DFT results

We ran r2SCAN+D3(BJ) on ordered SnTe₀.₂₅S₁.₇₅ (P3m1) (+3% biaxial strain parallel to (0001), zero out-of-plane strain) and found that its average nearest-neighbour interatomic distance is 2.631 Å, its smallest first-neighbour distance of tellurium is 2.883 Å and its largest Te–ligand distance in the first coordination shell is 2.883 Å.

We ran r2SCAN meta-GGA on La₂Co₂Ge (R-3m) and found that its DOS near E_F (about ±0.2 eV) is 1.070 states/eV per atom.

When CrV2NbN4 (R3m) is calculated with MACE-MPA-0 (machine-learned potential) (remark: without LO-TO splitting), the top zone-centre optical mode is 509 cm-1.

We ran HSE06 hybrid DFT on Ni6PtPd (Cm) and found that its magnetization M is 0.82 μ_B/atom.

When Sr₂CaB₆O₁₂ (R-3) is calculated with DFT (PBEsol), the ΔE_f is -2.77 eV/atom.

We ran SOGGA11-X on CuHg₂GaSe₄ (C2) and found that its computed E_g is 2.23 eV.

When RbPbCl₃ (R-3c) is calculated with DFT (PBEsol), the CBM effective mass is 0.45 m_e.

When MoPd (Pm-3m) is calculated with DFT (PBEsol), the DOS near E_F (about ±0.2 eV) is 1.697 states/eV per atom, the average band velocity magnitude at E_F is 3.403 10⁵ m/s and the ΔE relative to Pmma is 500.7 meV per atom.

We ran B3PW91 on thiourea (CH₄N₂S) (Pnma) ([001] axis strained uniaxially by +2.4%) and found that its computed E_g^dir is 5.026 eV.

When VTa₅C₆ (C2/m) is calculated with PET-MAD-S 1.6 (machine-learned potential), the lowest zone-centre optic mode frequency (negative when imaginary) is 39.13 cm-1.

We ran HSE06+D3 on HfOCl₂ (R3m) (at 0.5 gigapascals) and found that its computed E_g is 4.27 eV.

We ran r2SCAN meta-GGA on LaGaAsBi (C222₁) and found that its volume per atom is 26.7 A^3/atom.

When Nb₃Mo₂Ru (Cmmm) is calculated with r2SCAN-L (remark: doubtful: it includes the strain energy of another functional's geometry), the ΔE_f is -0.22 eV/atom.

When ScPtAu₂ (P4/mmm) is calculated with r2SCAN meta-GGA, the density is 15.26 g/cm³, the average nearest-neighbour interatomic distance is 2.894 Å, the unit-cell edge length a is 4.092 Å, the unit-cell edge length c is 4.119 Å and the average Au-site bond length (12 nearest neighbors) is 2.900 Å.

We ran HSE06 hybrid DFT on CrMn2I6 (C2/m) and found that its computed E_g is 1.96 eV.

We ran r2SCAN meta-GGA on TiNbCo₃Al₃ (Pmm2) (remark: doubtful) and found that its volume per atom is 13.9 A^3/atom.

When Rh₄NiCu₅ (P3m1) ((0001)-plane biaxial strain: +0.5%) is calculated with DFT (PBEsol), the strain component in the direction normal to (0001) is -0.375 %.

Experimentally, Rh2CoSb (I4/mmm) has a saturation moment per atom of 0.65 μB (tetragonal D0_22 Heusler, single crystal, 2 K, magnetometry). We ran DFT (PBEsol) on tetragonal Heusler Rh₂CoSb and found that its magnetization M is 0.50 μ_B/atom.

We ran DFT-LDA on B2 UAs and found that its magnetization M is 1.17 μ_B/atom.

We ran DFT (PBEsol) on NbAu₂ (Fd-3m) and found that its K_0 is 191 GPa.

When LaNb₂Si₂C (P4/mmm) is calculated with r2SCAN meta-GGA, the DOS near E_F (about ±0.2 eV) is 0.529 states/eV per atom.

We ran r2SCAN meta-GGA on SrRu₂GeAs (Fmm2) (Fmm2-ordered) and found that its volume per atom is 19.3 A^3/atom.

When Mg₂Lu₂O₅ (P6₃/mmc) is calculated with WC (remark: doubtful: it includes the strain energy of another functional's geometry), the ΔE_f is -3.05 eV/atom.

We ran r2SCAN meta-GGA on ordered Hf₀.₅Zr₀.₅NiSi₂ (P4mm) (at 6 gigapascals) and found that its unit-cell edge length a is 3.635 Å, its unit-cell edge length c is 8.724 Å, its density is 7.195 g/cm³, its average nearest-neighbour interatomic distance is 2.461 Å, its smallest first-neighbour distance of zirconium is 2.738 Å and its largest Zr–ligand distance in the first coordination shell is 2.938 Å.